DFT results

| compound | space group | measured | theory | E_form [eV/atom] |
|---|---|---|---|---|
| Mg2CdTe3 | Cc, #9 | - | r2SCAN+rVV10 | -0.86 |
| Zr3TiN4 | Pm-3m, #221 | - | r²SCAN | -1.89 |
| LiCuF2 | R-3m, #166 | - | HSE | -2.16 |
| Y2Se2S | Immm, #71 | - | r²SCAN | -2.24 |
| Ti2ON | P4/mmm, #123 | - | r²SCAN | -2.23 |
| PtTe2 | P-3m1, #164 | formation enthalpy -81 kJ/mol, or -0.28 eV/atom (powder, 298.15 K, calorimetry) | vdW-DF3-opt2 | -0.38 |
| delta-TaN | Fm-3m | TaN (phase not stated): formation enthalpy -58.2 kcal/mol (298 K) | r2SCAN+rVV10 | -1.05 |
| Ca3In2O6 | Pmc2_1, #26 | - | r2SCAN+U | -2.66 |